According to PBEsol, Nb2RuNi [#123] (remark: without LO-TO splitting) has a highest Γ-point phonon frequency of 260 cm⁻¹.
According to SevenNet-0 (machine-learned potential), Sc4NO3 [#221] (remark: without LO-TO splitting) has a highest Γ-point phonon frequency of 377 cm⁻¹.
According to HSE12s, IrPdCuGa [#216] (under 5 GPa pressure) (remark: without LO-TO splitting) has a highest Γ-point phonon frequency of 228 cm⁻¹.
According to PET-OMat-S (machine-learned potential), CaCu2SiAs [#107] (remark: without LO-TO splitting) has a highest Γ-point phonon frequency of 361 cm⁻¹.
According to PBEsol, MgCdSeS [#1] (remark: without LO-TO splitting) has a highest Γ-point phonon frequency of 351 cm⁻¹.
At the GFN1-xTB (tight binding) level, Sn2Ge7Si3 [#156] (shear strain of +3% between the [1-100] and [11-20] directions) (remark: without LO-TO splitting) shows a highest Γ-point phonon frequency of 426 cm⁻¹.
At the r2SCAN level, V2AlC [#166] (remark: without LO-TO splitting) shows a highest Γ-point phonon frequency of 715 cm⁻¹.
At the r2SCAN level, Cs2Mg2PBi [#99] (remark: without LO-TO splitting) shows a highest Γ-point phonon frequency of 286 cm⁻¹.
At the r2SCAN level, AgPN2 [#122] (remark: without LO-TO splitting) shows a highest Γ-point phonon frequency of 1108 cm⁻¹.
At the r2SCAN level, KScTe2 [#194] (in the unit cell of RbScTe2) (remark: without LO-TO splitting) shows a highest Γ-point phonon frequency of 242 cm⁻¹.
According to HISS+SOC, SrZrP2O8 [#147] (remark: without LO-TO splitting) has a highest Γ-point phonon frequency of 1268 cm⁻¹.
According to PBEsol, Ag2TeI4 [#87] (remark: without LO-TO splitting) has a highest Γ-point phonon frequency of 145 cm⁻¹.
At the PBEsol level, CaLaIrGa [#38] (remark: without LO-TO splitting) shows a highest Γ-point phonon frequency of 203 cm⁻¹.
According to PBEsol, HfTiSi [#46] (remark: without LO-TO splitting) has a highest Γ-point phonon frequency of 401 cm⁻¹.
According to r2SCAN, AgHg2GaO4 [#121] (remark: without LO-TO splitting) has a highest Γ-point phonon frequency of 628 cm⁻¹.
At the rVV10 level, TiO2 (anatase) (remark: without LO-TO splitting) shows a highest Γ-point phonon frequency of 605 cm⁻¹. Experimentally, it has a highest zone-centre phonon of 639 cm⁻¹ (anatase, powder, Raman).